compound; space group; system; theory; volume [Å³/atom]; expt.
alpha-pentatantalum trisilicide; -; +1% biaxial strain in the (110) plane; r2SCAN; 16.0; unstrained Ta5Si3 (I4/mcm): volume = 15.44 Å³/atom (diffraction)
YGa2N3; Cm; at 5 GPa; PBE; 13.5; -
Al2GeSiO7; Cm; -; rigid-ion Morse (force field); 10.3; -
Sn3C2Ge; Cm; -; PBE+D3; 20.2; -
PtZrGe; F-43m; at 2 GPa; PBEsol; 19.0; PtZrGe (Pnma) at ambient pressure: volume = 16.91 Å³/atom (295 K, diffraction)
Au7Ta; Im-3m; -; r2SCAN; 17.6; -
NiPtGeSi; Pmc2_1; -0.5% biaxial strain in the (001) plane; PBEsol; 14.0; -
Al2GaP3; P3m1; -0.8% biaxial strain in the (0001) plane; LDA; 19.7; -
Na2CoGaO4; P-3m1; at 20 GPa; LDA; 8.5; -
W2GeSi3; Amm2; -; MACE-MPA-0 (machine-learned potential); 13.9; -
SnSiGe2; Pmm2; -; PBE; 25.9; -
zirconium(IV) selenide; P-3m1; -; LDA; 23.4; -
ditantalum pentoxide; Cmmm; +2% biaxial strain in the (100) plane; PBEsol; 14.2; unstrained Ta2O5 (Pmmm): volume = 12.73 Å³/atom (diffraction)
Y3Si6N11; P4bm; at 9 GPa; GFN1-xTB (tight binding); 11.5; -
Ti5HfN6; C2/m; +1.6% uniaxial strain along [100]; PBEsol; 9.8; -
Sn2TiHfS8; C2/m; -; PBE; 23.3; -
Cu2AgNi; P2_1/m; -; PBEsol; 12.5; -
thorium disilicide; I4_1/amd; -; LDA; 19.8; volume = 20.35 Å³/atom (diffraction)
SnSi11; P-4m2; -; PBEsol; 21.1; -
yttrium orthocobaltite; R3c; -; SevenNet-0 (machine-learned potential); 11.3; -
CdHgSe2; P3m1; -; RPBE; 31.7; -
NiCo3Si8; Pm-3m; -; PBEsol; 12.6; -
MoPtTe4; P-6m2; -; rVV10; 27.0; -
Si5C3Ge2; I-4m2; -; PBE; 14.1; -
Ti2WNbO8; Imm2; -1% uniaxial strain along [010]; PBE; 11.2; -
FeCrB4; P-6m2; +2% uniaxial strain along [1-100]; PBEsol; 7.8; -
Hf2Nb3; Fmmm; -0.75% biaxial strain in the (100) plane; PET-OMat-S (machine-learned potential); 19.7; -
V2Ti3N5; Immm; -; PBEsol; 9.0; -
Ga3AsSb2; Cm; Cm order; PBEsol; 26.6; -
SrBaTi2O6; P4/mmm; -; rigid-ion Morse (force field); 12.4; -
ZnCdSe2; P3m1; -; Stillinger-Weber (force field); 25.1; -
SnSrLi2S4; I-42m; at 3 GPa; PBEsol; 20.3; SnSrLi2S4 (I-42m) at ambient pressure: volume = 21.94 Å³/atom (296 K, diffraction)